Simulation summary

Y2BiSb in P4/mmm
functional: MACE-MPA-0 (machine-learned potential)
mean atomic volume: 31.0 Å3/atom

Hf2ZrPtS8 in P-1
functional: PBE+D3(BJ)
mean atomic volume: 20.8 Å3/atom

tungsten disulfide in P6_3/mmc, hexagonal
functional: PET-MAD-S 1.6+D3(BJ) (machine-learned potential)
mean atomic volume: 18.0 Å3/atom
expt.: volume = 17.68 Å³/atom (diffraction)

scandium oxide in Pbcn, orthorhombic
functional: SCAN
mean atomic volume: 11.3 Å3/atom
expt.: Sc2O3 (Ia-3): volume = 11.92 Å³/atom (diffraction)